Calculated properties

crystal; space group; system; theory; remark; result; measured
HfTiS3Se; P3m1; -; HSE06; -; "calculated widest band gap in the vicinity of the Fermi level 0.341 eV; calculated energy of the lowest unoccupied state relative to the highest occupied state 0.341 eV"; -
Ba2SrTi3O9; Pmm2; neutral titanium monovacancy (site 2 of 2), 30-atom host supercell; PBE; -; "calculated widest band gap in the vicinity of the Fermi level 2.349 eV; calculated energy of the lowest unoccupied state relative to the highest occupied state 0.000 eV"; -
Si2GeO6; C2; -; PBE+D3; -; "calculated widest band gap in the vicinity of the Fermi level 4.555 eV; calculated energy of the lowest unoccupied state relative to the highest occupied state 4.555 eV"; -
ordered In0.75Al0.25As; Pmm2; neutral arsenic monovacancy (next to 1 Al and 3 In), 32-atom host supercell; vdW-DF-cx; -; "calculated widest band gap in the vicinity of the Fermi level 0.519 eV; calculated energy of the lowest unoccupied state relative to the highest occupied state 0.000 eV"; -
Na2LiF3; P-3m1; substitutional magnesium on the lithium site, 1 out of 4; PW91; -; "calculated widest band gap in the vicinity of the Fermi level 5.750 eV; calculated energy of the lowest unoccupied state relative to the highest occupied state 0.000 eV"; -
Si6C5Ge; P31m; -; r²SCAN+D3(BJ); -; "calculated widest band gap in the vicinity of the Fermi level 1.869 eV; calculated energy of the lowest unoccupied state relative to the highest occupied state 1.869 eV"; -
monoclinic NaOH; -; neutral oxygen monovacancy, 24-atom host supercell; HSE06@PBE; -; "calculated widest band gap in the vicinity of the Fermi level 4.873 eV; calculated energy of the lowest unoccupied state relative to the highest occupied state 4.873 eV"; -
CaF2; Pnma; substitutional indium on the calcium site, 1 out of 8; HSE06@PBE; doubtful; calculated widest band gap in the vicinity of the Fermi level 4.482 eV; undoped CaF2 (fluorite, Fm-3m): band gap = 12.0 eV
In8TeSeS6; Cm; -; revPBE; -; "calculated widest band gap in the vicinity of the Fermi level 1.280 eV; calculated energy of the lowest unoccupied state relative to the highest occupied state 1.280 eV"; -
tausonite (SrTiO3); -; -; r2SCAN; -; "calculated widest band gap in the vicinity of the Fermi level 2.260 eV; calculated energy of the lowest unoccupied state relative to the highest occupied state 2.260 eV"; band gap = 3.2 eV (powder, photoelectrochemical photocurrent spectrum)
HfZr3O8; Amm2; -; r2SCAN; -; "calculated widest band gap in the vicinity of the Fermi level 4.676 eV; calculated energy of the lowest unoccupied state relative to the highest occupied state 4.676 eV"; -
NiPS3; C2/m; neutral S vacancy (site 2 of 2), 30-atom cell; HSEsol; doubtful; calculated widest band gap in the vicinity of the Fermi level 1.932 eV; undoped NiPS3 (C2/m): band gap = 1.6 eV
GeSi11; Cm; -; PBEsol; -; "calculated widest band gap in the vicinity of the Fermi level 0.274 eV; calculated energy of the lowest unoccupied state relative to the highest occupied state 0.274 eV"; -
GeSi13; R3m; -; PBEsol; -; "calculated widest band gap in the vicinity of the Fermi level 0.452 eV; calculated energy of the lowest unoccupied state relative to the highest occupied state 0.452 eV"; -
SiC; P3m1; substitutional boron on the carbon site (site 3 of 5), 1 out of 20; GFN1-xTB (tight binding); -; "calculated widest band gap in the vicinity of the Fermi level 1.669 eV; calculated energy of the lowest unoccupied state relative to the highest occupied state 0.000 eV"; undoped SiC (4H, P63mc): band gap = 3.3 eV
KMgP; P4/nmm; neutral native phosphorus interstitial, 24-atom host supercell; HSE06; doubtful; "calculated widest band gap in the vicinity of the Fermi level 0.502 eV; total spin moment m_s of the cell 0.500 μB; maximum local spin moment 0.068 μB"; -